First-principles data

With SevenNet-0 (machine-learned potential), we obtain for trigonal TlAlPAs [P3m1] an incompressibility of 59 GPa.
Calculations on zinc-blende InSb [F-43m] (-2% biaxial strain in the (111) plane) with PBE+D4 yield a mean atomic volume of 34.3 Å^3/atom. In experiments on unstrained InSb (F-43m), the volume is 34.12 Å³/atom (diffraction).
Calculations on cubic WO2 [Pa-3] with PBEsol yield a mean atomic volume of 10.2 Å^3/atom. In the lab, WO2 (P21/c) shows a volume of 11.09 Å³/atom (diffraction).
Calculations on trigonal GeSi2 [P-3m1] (biaxial ε∥ = +2%, (0001) plane) with SevenNet-0 (machine-learned potential) yield a mean atomic volume of 21.9 Å^3/atom.
Calculations on hexagonal Ti3V2Si3 [P63/mcm] (biaxial ε∥ = -1.5%, (10-10) plane) with r²SCAN yield a cell parameter along the c axis of 4.851 angstrom, a D_calc of 4.899 g cm⁻³, a nearest-neighbor distance averaged over all atoms of 2.509 angstrom, a shortest Ti nearest-neighbour distance of 2.534 angstrom, a d_max from Ti to its first coordination shell of 3.160 angstrom and an ε⊥ (normal to the (10-10) plane) of 0.981 %.
Calculations on orthorhombic PtNiSi2 [Pmn21] (uniaxial strain ∥ [010]: +3%) with CHGNet 0.3.0 (machine-learned potential) yield an E(ε) − E(0) of 2.953 meV per atom and a uniaxial stress (+ tensile, − compressive) of 2.374 GPa.
Calculations on tetragonal NaCuCl2 [P4/mmm] with PBE (remark: without LO-TO splitting) yield a highest optical phonon frequency at Γ of 260 cm-1.
Calculations on a two-dimensional (2D) nanosheet of WSe2 (biaxial strain ε∥ = +2%) with r²SCAN yield an E(ε) − E(0) of 11.73 meV per atom and a mean normal membrane stress (tension positive) of 2.906 N/m.
Calculations on a sheet of HfSnSe4 with PBEsol yield a lattice parameter a of 3.706 angstrom, a cell length b of 6.648 angstrom, a nearest-neighbor distance averaged over all atoms of 2.673 angstrom and a vertical height h between the lowest and highest atoms of 3.175 angstrom.
Calculations on NaAu2 [Fd-3m] with PBEsol yield an E_form of -0.32 eV atom⁻¹.
Calculations on cassiterite (SnO2) (+3% equibiaxial strain in (001), other strain components zero) with PBE0 yield a computed smallest valence-to-conduction band gap at the same k-point of 2.561 eV. As measured, unstrained SnO2 (rutile, P42/mnm) has a band gap of 3.5 eV.
With PET-OMAD-S (machine-learned potential), we obtain for tetragonal HgCd4S4Se [I-4m2] a shear modulus (VRH average) of 15.42 GPa, an E_VRH of 42.49 GPa, an elastic tensor component C11 of 85.41 GPa, an elastic tensor component C12 of 37.47 GPa, an elastic tensor component C13 of 52.39 GPa and an elastic tensor component C33 of 67.78 GPa.